Formula; Symmetry; System; Functional; Remark; Result; experiment
BeS2Se2Zn3; Cmm2; neutral Be monovacancy, periodic cell with 32 atoms; HSE06; doubtful; "total spin magnetic moment of the cell 0.250 μB; maximum site-projected spin moment 0.035 μB"; -
Sb3SeZr5; P6_3/mcm; neutral Zr monovacancy (5-fold site), periodic cell with 36 atoms; PBEsol; -; density of states within about 0.4 eV of the Fermi energy 0.599 states/eV per atom; -
CdSeTeZn; I2_12_12_1; neutral Se monovacancy (site 1 of 2), periodic cell with 32 atoms; DD-r²SCANH; -; "calculated maximum bandgap in the neighbourhood of the Fermi energy 1.783 eV; calculated ε(lowest unoccupied) − ε(highest occupied) 1.783 eV"; -
HfTi2SiO8; Cmmm; -; HSE06; -; median of the energy distribution of optical transitions 8.574 eV; -
alpha-Sr2CrO4; I4/mmm; -; PBEsol; -; "density of states within about 0.2 eV of the Fermi energy 0.385 states/eV per atom; spin polarisation in the vicinity of the Fermi level 90.76 %; maximum site-projected spin moment 1.508 μB"; -
CF2LuSc; C2/m; -; HSE06; -; calculated E_gap 1.8 eV; -
Au3InNi3Sn5; P3m1; neutral Au monovacancy (site 1 of 3), 36-site supercell, all Δμ = 0 relative to the elemental phases; PET-OMat-S (machine-learned potential); -; ΔE_f 1.2 eV; -
YMnGe; P4/nmm; -; HSE06; -; magnetization M 1.2 μB/atom; -
Al2CaO4; P2_1/m; -; SevenNet-0+D3(BJ) (machine-learned potential); -; V/N 10 Å³ per atom; Al2CaO4 (P21/c): volume = 12.76 Å³/atom (diffraction)
LiMgN; F-43m; (1 1 0)-oriented surface, 7.0 Å thin film; HSE06; -; "mean nearest-neighbour distance 2.073 angstrom; height difference between the highest and lowest nuclei in the film 5.830 angstrom; minimum interatomic distance 2.051 angstrom"; -
Al10Ba7; R-3m; neutral Ba monovacancy (13-fold site), barium-rich, 34 atoms/cell; PET-OMAD-S (machine-learned potential); -; ΔE_f 1.6 eV; -
CdO; -; (101) film, about 10 Å thick, with Mg for the outermost Cd; HLE17; -; electron affinity (EA) 4.7 eV; -